1. L1₁-ordered PtCu, +1% uniaxial strain along [0001]: optB86b-vdW DOS near E_F (about ±0.2 eV) 0.426 states/eV per atom, average electron speed at the Fermi level 7.464 10⁵ m/s
2. B2 lithium bromide: PBEsol mean clamped-ion dielectric constant 3.766, static refractive index n(0) averaged over directions 1.941, birefringence n_∥ − n_⊥ relative to the optic axis 0.000 [experimental value: LiBr (Fm-3m): electronic permittivity 3.2 (square of refractive index); LiBr (cubic, Fm-3m): refractive index 1.778 (single crystal, at 1000 nm, 298 K)]
3. Au4In7Bi [Amm2]: PBE longest In bond length in the first coordination shell 3.411 Å
4. RuNiCl6, free-standing 2D crystal, +0.5% biaxial strain in its plane: PBEsol lowest optical phonon frequency at Γ (imaginary shown as negative) 115.9 cm⁻¹
5. Co4AlSiO8 [F-43m], -1.2% uniaxial strain along [111]: PBE unit cell dimension a 8.204 Å, mass per unit volume 5.038 g/cc, mean nearest-neighbor separation 1.807 Å, distance from oxygen to the closest atom in its first coordination shell 1.675 Å, longest O bond length in the first coordination shell 1.777 Å, average strain perpendicular to the loading direction 0.388 %
6. InGa3AlN5 [R3m]: PET-OMat-S (machine-learned potential) mean atomic volume 12.4 Å^3/atom
7. zirconium disulfide, free-standing 2D crystal, +1.5% biaxial strain in its plane: GFN1-xTB (tight binding) (remark: without LO-TO splitting) highest-frequency Γ mode without LO–TO splitting 271 cm⁻¹
8. GaAl2PAs2 [P3m1]: PBE mean atomic volume 22.7 Å^3/atom
9. Cs4SnS4 [P-43m], +3.6% biaxial strain in the (001) plane: HSE06@PBE theoretical minimum direct band gap 3.333 eV
10. MnTe [Cmc21]: MACE-MPA-0+D3(BJ) (machine-learned potential) (remark: doubtful) VRH shear modulus G 10.49 GPa, Young's modulus (Voigt–Reuss–Hill average) 28.29 GPa, Poisson's ratio (Hill) 0.349, longitudinal wave speed c_L in a polycrystal 3.062 km/s, transverse elastic wave velocity in the polycrystal 1.475 km/s, Debye temperature from elastic wave velocities 156.4 K [experimental value: MnTe (F-43m): Young's modulus 34 GPa (film, nanoindentation on the); MnTe (hexagonal, P63/mmc): longitudinal speed of sound 3.42 km/s (82 K, in 40 kOe magnetic field), transverse speed of sound 1.83 km/s (81 K, in 40 kOe magnetic field), Debye temperature 160 K]
11. beta-cobalt, spins ferromagnetic: PBEsol unit cell dimension a 3.471 Å, mass per unit volume 9.364 g/cc, mean nearest-neighbor separation 2.454 Å [experimental value: Co (α, fcc, Fm-3m): density 8.7 g/cm³ (high-temperature phase); Co (β, fcc, Fm-3m): a = 3.544 Å (298 K)]
12. Na2PdAs2 [Cmcm]: PET-OMat-S (machine-learned potential) lowest optical phonon frequency at Γ (imaginary shown as negative) 36.72 cm⁻¹